γ-Si3N4
functional: HSE06
calculated band gap: 4.76 eV
measured: band gap = 4.8 eV (cubic spinel, powder, soft X-ray absorption and emission spectroscopy)

CuFeO2 (space group I41/a)
functional: HSE06
calculated band gap: 2.55 eV
measured: CuFeO2 (delafossite, R-3m): band gap = 1.5 eV

Bi2Ni2O5 (space group P-1, No. 2)
functional: r2SCAN+U+rVV10
calculated band gap: 1.59 eV

Li4SnTe4 (space group Pnma, No. 62)
functional: HSEsol
calculated band gap: 1.47 eV

Sr2VO4F (space group P2_1/c, No. 14)
functional: r2SCAN
calculated band gap: 4.31 eV

NiZnAsBr (space group P3m1, No. 156)
functional: r2SCAN+rVV10
calculated band gap: 0.00 eV

Si2BAs (space group P-42c, No. 112)
functional: HSE06 with spin-orbit coupling
calculated band gap: 0.19 eV

AlB3C3 (space group Pnma)
functional: HSE06
calculated band gap: 2.10 eV